First-principles data

crystal; space group; case; theory; result; experimental value
Na8ZrO6; R-3; -; hybrid DFT (HSE06); theoretical Eg 4.35 eV; -
GdAuTe2; P-42_1m; -; hybrid DFT (HSE06); theoretical Eg 0.87 eV; -
CrIr7N16; P1; -; DFT (r2SCAN); enthalpy of formation 0.24 eV per atom; -
Cr2B3; Cmcm; -; DFT (r2SCAN); average volume per atom 8.0 Å3/atom; volume = 8.10 Å³/atom (diffraction)
(1 3 0)-oriented Nb3SnC surface; Cmcm; slab: large; DFT (r2SCAN); E_ads(H) from r2SCAN -1.092 eV; -
Bi4As2Se3; P-3m1; point defect Ca_Bi; the study of a defect (r2SCAN+rVV10, against HSE06's band edges); "formation energy of the defect with the Fermi level at mid-gap, under growth conditions that favour it 0.94 eV; formation energy of the defect on its preferred site (Fermi level at midgap, most favourable chemical potentials) 0.94 eV"; -
SnGeO3; R-3; -; hybrid DFT (HSE06); theoretical Eg 2.81 eV; -
(0 1 0)-oriented Ag3PTe4 surface; Pmn2_1; -; r2SCAN+rVV10; "semi-local DFT electron affinity (EA) 4.62 eV; ionisation energy I at the semilocal level 4.79 eV"; -
M-fergusonite lutetium orthoniobate; -; point defect Ca_i; the study of a defect (r2SCAN, against HSE06's band edges); "formation energy of the defect with the Fermi level at mid-gap, under growth conditions that favour it 2.52 eV; interstitial formation energy at mid-gap (elemental reference) -0.19 eV"; -
La2Pd3Ga2; Cmcm; -; DFT (r2SCAN); average volume per atom 21.2 Å3/atom; -
ScNbGe; I4/mmm; -; DFT (r2SCAN); "shear modulus of elasticity 44 GPa; modulus of elasticity in tension 117 GPa"; -
Ca2Cu2Zn15; R-3m; -; r2SCAN+rVV10; "Wulff shape elongation 1.02; particle flatness (Wulff model) 1; largest {hkl} Wulff area fraction 23 %; weighted surface energy of the Wulff shape 1.259 J/m^2; formation energy of a 5-nanometer particle -0.041 eV per atom; sphericity Ψ of the equilibrium particle shape 0.97"; -